DFT results

Experiment gives unstrained CdS (P63mc) a volume of 25.12 Å³/atom (diffraction). SCAN gives wurtzite CdS (P63mc) (+1% uniaxial strain along [0001]) a volume per atom of 25.2 Å3/atom.

LDA gives Zr2SnS5Te (P1) a volume per atom of 23.3 Å3/atom.

SevenNet-0 (machine-learned potential) predicts that cubic V-Cr-Fe compound V2CrFe (Fm-3m, No. 225) has a volume per atom of 12.0 Å3/atom.

Measurements on MgSO4 (Pnma) find a volume of 11.35 Å³/atom (293 K, diffraction). r2SCAN gives tetragonal magnesium sulfate (I-4, No. 82) a volume per atom of 17.1 Å3/atom.

PBEsol predicts that Ba2CuSi (R3m) has a volume per atom of 34.3 Å3/atom.

PBEsol gives cubic Ti-Ru-Co-Ga compound TiRuCoGa (F-43m, No. 216) (under 8 GPa) a volume per atom of 12.4 Å3/atom.

PET-OMAD-S (machine-learned potential) predicts that cubic barium magnesium telluride (Ba3MgTe4) (Pm-3m, No. 221) has a volume per atom of 38.9 Å3/atom.

Experiment gives TiPd (Pm-3m) a volume of 16.08 Å³/atom (diffraction). PBEsol gives B19 TiPd (Pmma) a volume per atom of 15.1 Å3/atom.

Experimentally, HfSi (Pnma) has a volume of 16.97 Å³/atom (diffraction). PET-MAD-S 1.6 (machine-learned potential) predicts that FeB-type hafnium monosilicide has a volume per atom of 16.9 Å3/atom.

PBEsol gives rhombohedral GaInNAs (R3m, No. 160) ((0001) in-plane biaxial strain of -3%) a volume per atom of 18.1 Å3/atom.

r2SCAN predicts that monoclinic Ga2InBPN3 (Cm, No. 8) has a volume per atom of 12.6 Å3/atom.

optB88-vdW predicts that Zn2RhCu (P4mm) has a volume per atom of 13.3 Å3/atom.